Calculated properties

In experiments on SrZrO3 (Pnma), the Poisson's ratio is 0.25. When cubic strontium zirconium trioxide [#221] is calculated with PBE, the ν (Hill average) is 0.251, the isotropic aggregate V$_P$ is 7.305 km s⁻¹, the polycrystalline shear wave velocity is 4.214 km s⁻¹ and the elastic Debye temperature θ$_D$ is 568.7 K. We ran PBE on titanium orthosilicate [#216] and found that its ν (Hill average) is 0.394, its isotropic aggregate V$_P$ is 8.907 km s⁻¹, its polycrystalline shear wave velocity is 3.729 km s⁻¹ and its elastic Debye temperature θ$_D$ is 454.3 K. Measurements on YPtSb (F-43m) find a longitudinal speed of sound of 4.409 km/s (polycrystal, 92.4% dense, ultrasonic pulse echo), a transverse speed of sound of 2.512 km/s (polycrystal, 92.4% dense, ultrasonic pulse echo) and a Debye temperature of 283 K (polycrystal, 92.4% dense, from elastic constants, from ultrasonic pulse-echo speeds of sound). When YPtSb [F-43m] is calculated with LDA, the ν (Hill average) is 0.296, the isotropic aggregate V$_P$ is 4.385 km s⁻¹, the polycrystalline shear wave velocity is 2.362 km s⁻¹ and the elastic Debye temperature θ$_D$ is 277.7 K. Experiment gives PbTiO3 (tetragonal perovskite, P4mm) a Poisson's ratio of 0.2. Experiment gives PbTiO3 (P4mm) a Debye temperature of 337 K (polycrystal, calorimetric, specific heat). We ran vdW-DF2 on cubic lead(II) titanate [#221] and found that its ν (Hill average) is 0.273, its isotropic aggregate V$_P$ is 5.942 km s⁻¹, its polycrystalline shear wave velocity is 3.320 km s⁻¹ and its elastic Debye temperature θ$_D$ is 465.7 K.